Computed values

TiGeO4 [P-421m], V_Ge^×, 24-atom cell by HSE → calculated largest energy gap near the Fermi level 1.340 eV, calculated energy of the lowest unoccupied state relative to the highest occupied state 0.935 eV, total spin magnetic moment of the cell 4 μB, maximum site-projected spin moment 0.943 μB
GaAl2N3 [P63mc], Si substituting for Ga, 12.5% Si by GGA-PBEsol → calculated largest energy gap near the Fermi level 2.887 eV, calculated energy of the lowest unoccupied state relative to the highest occupied state 0.000 eV [measured: GaAl2N3 (alloy, P63mc): band gap = 4.87 eV (film, optical transmittance and reflectance)]
MoSSe [P-6m2], Cl_Se, 1 in 8 by optB86b-vdW → calculated largest energy gap near the Fermi level 0.664 eV, calculated energy of the lowest unoccupied state relative to the highest occupied state 0.000 eV [measured: MoSSe (P3m1): optical gap = 1.78 eV (film, 1 layer, 0 K, photoluminescence of the neutral exciton)]
GaAlB2N4 [P3m1] by HSE → calculated largest energy gap near the Fermi level 4.991 eV, calculated energy of the lowest unoccupied state relative to the highest occupied state 4.991 eV
InAl2P3 [Imm2] by r²SCAN0 → calculated largest energy gap near the Fermi level 3.074 eV, calculated energy of the lowest unoccupied state relative to the highest occupied state 3.074 eV
BaZrO3 [I4/mcm], N_O (6-fold site), 16.7% N by r²SCAN → calculated largest energy gap near the Fermi level 1.956 eV, calculated energy of the lowest unoccupied state relative to the highest occupied state 0.000 eV [measured: undoped BaZrO3 (perovskite, Pm-3m): band gap = 5.0 eV (powder, optical spectroscopy)]
Zr2Sn2S5Se3 [Cm] by HSE → calculated largest energy gap near the Fermi level 0.694 eV, calculated energy of the lowest unoccupied state relative to the highest occupied state 0.694 eV
wurtzite H4NF by GGA-PBEsol → calculated largest energy gap near the Fermi level 6.292 eV, calculated energy of the lowest unoccupied state relative to the highest occupied state 6.292 eV